First-principles data

According to HISS, the (110) facet of potassium hexafluoronickelate (K2NiF6) (Fm-3m, cubic) (11.4 Å thin film) has a theoretical smallest direct gap of 5.330 eV.
At the HSE06 level, GaCdCuS3 (Cm, monoclinic) shows a theoretical smallest direct gap of 1.412 eV.
According to HSE03, SnPbSe2 (P4/nmm, tetragonal) (remark: doubtful: the k-points may have missed a band edge, or a crossing of bands) has a theoretical smallest direct gap of 0.161 eV.
At the PBEsol level, the (100) surface of HfWS4 (P21) (11.3 Å film) (remark: doubtful: the gap is so narrow that the bands may be crossed or inverted) shows a theoretical smallest direct gap of 0.079 eV.
According to HSE12, the (100) facet of Pb5Se2Te3 (I4/mmm, tetragonal) (8.9 Å thin film) has a theoretical smallest direct gap of 1.530 eV.
At the GW (G0W0 from r2SCAN) level, the (110) surface of GeTe2 (I-42d) (10.3 Å film) shows a theoretical smallest direct gap of 1.236 eV.
According to BEEF-vdW, a sheet of Sn2S3 (P21/m) (2 layers) has a theoretical smallest direct gap of 1.109 eV.
At the rev-vdW-DF2 level, SnBr2 (P-3m1) shows a theoretical smallest direct gap of 1.936 eV. When SnBr2 (Pnma) is measured, the band gap is 3.4 eV.
According to r2SCAN, the (010) facet of Zn2Hg2CdTe5 (R3m, rhombohedral) (8.9 Å thin film) has a theoretical smallest direct gap of 1.489 eV.
At the PBEsol level, a sheet of TlCuS (P4/nmm) (2 layers) shows a theoretical smallest direct gap of 0.718 eV.
At the r2SCAN+rVV10 level, the (100) facet of TlNa2PS4 (I-42m, tetragonal) (3.5 Å thin film) shows a theoretical smallest direct gap of 2.293 eV.
At the mTASK level, beryllium hydride (BeH2) (I-42d, tetragonal) shows a theoretical smallest direct gap of 9.828 eV.
According to PBEsol, Ag2BaSiS2Te2 (C2, monoclinic) has a theoretical smallest direct gap of 0.515 eV.
At the HISS+SOC level, MgSbSe2Br (C2/m, monoclinic) shows a theoretical smallest direct gap of 2.493 eV.
According to HSE06, the (010) facet of wolframite-type scandium niobate (17.0 Å thin film) has a theoretical smallest direct gap of 5.267 eV. In experiments on bulk ScNbO4 (monoclinic wolframite-type, P2/c), the band gap is 4.8 eV (powder, UV-vis diffuse reflectance).
According to HSEsol, the (100) facet of KCsS (P4/nmm, tetragonal) (15.1 Å thin film) has a theoretical smallest direct gap of 2.587 eV.